[r2SCAN+rVV10] Cd₀.₇₅Ge₀.₂₅Se (P6₃mc, #186), random substitutional alloy (remark: The cell didn't keep the structure that is given, since its atoms moved up to 1.9 Å from their sites and it was strained by 5%, so its values are those of a distorted form): volume = 27 Å³ per atom
[r2SCAN+rVV10] monoclinic ordered CuInTe₁.₅S₀.₅ (C2, #5): volume = 27 Å³ per atom
[r2SCAN+rVV10] CdTe₀.₁₁₄S₀.₈₈₆ (F4̄3m, #216), random substitutional alloy: volume = 26 Å³ per atom
[r²SCAN] Cu₂Hg₀.₇₅Co₀.₂₅SnS₄ (I4̄2m, #121), random substitutional alloy: volume = 21 Å³ per atom
[r2SCAN+rVV10] CdSnAs₁.₈P₀.₂ (I4̄2d, #122), random substitutional alloy: volume = 28 Å³ per atom
[r²SCAN] high tridymite (SiO₂): volume = 17 Å³ per atom [experiment: volume 15.23 Å³/atom (diffraction)]
[r2SCAN+rVV10] BaSe3 (P-421m): volume = 28 Å³ per atom [experiment: volume 28.15 Å³/atom (diffraction)]
[r²SCAN] tetragonal rhodium tungsten oxide Rh₂WO₆ (P4₂/mnm, #136): volume = 11 Å³ per atom
[r²SCAN] Al₁.₇₅Sc₀.₂₅O₃ (R3̄c, #167), random substitutional alloy: volume = 9 Å³ per atom
[r2SCAN+rVV10] CdTe₀.₈₈₆Se₀.₁₁₄ (F4̄3m, #216), random substitutional alloy: volume = 34 Å³ per atom
[r²SCAN] Y₆W₀.₂₅Te₀.₇₅O₁₂ (R3̄, #148), random substitutional alloy: volume = 14 Å³ per atom
[r2SCAN+rVV10] Mg₀.₂₄₄Zn₀.₇₅₆Te (F4̄3m, #216), random substitutional alloy: volume = 29 Å³ per atom
[r²SCAN] cubic nickel iron oxide Ni₂FeO₄ (Fd3̄m, #227): volume = 10 Å³ per atom
[r²SCAN] Ti0.75V0.25O2 (Pbca), random alloy: volume = 11 Å³ per atom
[r²SCAN] SrFe2OSe2 (Pmmn): volume = 21 Å³ per atom
[r2SCAN+rVV10] rhombohedral Sb₄Te₂S (R3̄m, #166): volume = 30 Å³ per atom
[r²SCAN] TiIr₀.₇₅Zn₂.₂₅ (Pm3̄m, #221), random substitutional alloy: volume = 14 Å³ per atom
[r²SCAN] Sn5W8O22 (P63/m): volume = 14 Å³ per atom
[r²SCAN] Pd₀.₄₉₂Au₀.₅₀₈ (Fm3̄m, #225), random substitutional alloy: volume = 16 Å³ per atom
[r²SCAN] TiTaMoGa (P4mm): volume = 16 Å³ per atom
[r2SCAN+rVV10] ZnSnSb₀.₇₅As₁.₂₅ (I4̄2d, #122), random substitutional alloy: volume = 27 Å³ per atom
[r²SCAN] triclinic aluminum vanadium oxide AlVO₄ (P1̄, #2): volume = 12 Å³ per atom
[r²SCAN] MgW0.35Mo0.65O4 (P2/c), random alloy: volume = 11 Å³ per atom
[r2SCAN+rVV10] SnSe₁.₂₅₉Te₀.₇₄₁ (P3̄m1, #164), random substitutional alloy: volume = 29 Å³ per atom